{"formula": "trigonal InZrRuO6", "sg": "No. 149", "xc": "r2SCAN+U", "highest magnetic moment on any atom [μ_B]": 1.64, "magnetization [T]": 0.00, "energy by which FM order is favored over the best competing order [meV per magnetic atom]": -45}
{"formula": "triclinic Mg2MoSe3", "sg": "No. 2", "xc": "r2SCAN+rVV10", "heat of formation [eV atom⁻¹]": -1.11}
{"formula": "NaCaBi", "sg": "P4/nmm", "case": "(101) surface", "xc": "r2SCAN meta-GGA", "surface energy σ [J/m²]": 0.51}
{"formula": "CoNiPd2", "sg": "P2/m", "xc": "r2SCAN meta-GGA", "magnetic moment per atom [Bohr magnetons per atom]": 0.83}
{"formula": "Cs2XeF6", "sg": "Cmce", "case": "(130) surface", "xc": "r2SCAN meta-GGA", "remark": "perhaps lowered by a distortion", "surface energy σ [J/m²]": 0.06}
{"formula": "orthorhombic BaFeN2", "sg": "No. 64", "xc": "r2SCAN meta-GGA", "B0 [GPa]": 88}
{"formula": "orthorhombic CdTiN2", "sg": "No. 33", "xc": "r2SCAN meta-GGA", "gravimetric O2 uptake in the first step [%]": 17.0}
{"formula": "monoclinic Ba2CuCoN2", "sg": "No. 11", "xc": "r2SCAN meta-GGA", "cell volume per atom [Å³ per atom]": 21.0}
{"formula": "monoclinic MgHf2O5", "sg": "No. 9", "case": "spin-unpolarized", "xc": "r2SCAN meta-GGA", "cell volume per atom [Å³ per atom]": 12.2}
{"formula": "tetragonal LaCrCoSi2", "sg": "No. 129", "xc": "r2SCAN meta-GGA", "theoretical density [g/cc]": 5.85, "energy relative to competing phases [meV atom⁻¹]": 16, "cohesive energy Ec [eV atom⁻¹]": 4.87, "N(EF) [per eV per atom]": 0.50}
{"formula": "orthorhombic PO2", "sg": "No. 64", "xc": "r2SCAN+rVV10", "magnetic moment per atom [Bohr magnetons per atom]": 0.00}
{"formula": "orthorhombic CoNi3", "sg": "No. 51", "xc": "r2SCAN meta-GGA", "remark": "not an altermagnet", "transport spin polarization for the optimal current direction [%]": 0.00, "largest altermagnetic band splitting [eV]": 0.00, "average AM spin splitting [eV]": 0.000}
{"formula": "Sc2Te2Se", "sg": "Fdd2", "xc": "r2SCAN+rVV10", "calculated Eg (direct) [eV]": 0.34}
{"formula": "orthorhombic AgFe2CrOF8", "sg": "No. 62", "xc": "r2SCAN+U", "theoretical density [g/cc]": 4.38, "energy relative to competing phases [meV atom⁻¹]": 46}
{"formula": "monoclinic CuCo(SCN)4", "sg": "No. 10", "xc": "HSE06 hybrid DFT", "calculated Eg (direct) [eV]": 1.13}
{"formula": "delafossite CuRhO2", "sg": "No. 166", "experiment": "volume = 11.71 Å³/atom (diffraction)", "xc": "r2SCAN+rVV10", "cell volume per atom [Å³ per atom]": 11.6}
{"formula": "triclinic WAl2As4", "sg": "No. 1", "xc": "r2SCAN+rVV10", "theoretical density [g/cc]": 6.31, "energy relative to competing phases [meV atom⁻¹]": 256, "cohesive energy Ec [eV atom⁻¹]": 4.15, "N(EF) [per eV per atom]": 0.10}
{"formula": "tetradymite (Bi2Te2S)", "sg": "No. 166", "xc": "r2SCAN+D4", "heat of formation [eV atom⁻¹]": -0.34}
{"formula": "tetragonal Mn2RuO6", "sg": "No. 136", "xc": "r2SCAN meta-GGA", "B0 [GPa]": 242}
{"formula": "Cu3V4O12", "sg": "Im-3", "xc": "r2SCAN meta-GGA", "B0 [GPa]": 243}
{"formula": "monoclinic BaHg2(AsO4)2", "sg": "No. 14", "xc": "r2SCAN meta-GGA", "magnetic moment per atom [Bohr magnetons per atom]": 0.00}
{"formula": "tetragonal La4NiHfTiN7", "sg": "No. 105", "xc": "DFT (PBEsol)", "B0 [GPa]": 135}
{"formula": "triclinic Mg3SnP2Se2", "sg": "No. 1", "xc": "r2SCAN+rVV10", "magnetic moment per atom [Bohr magnetons per atom]": 0.00}
{"formula": "tetragonal AlSbSiO6", "sg": "No. 102", "xc": "r2SCAN+rVV10", "magnetic moment per atom [Bohr magnetons per atom]": 0.00}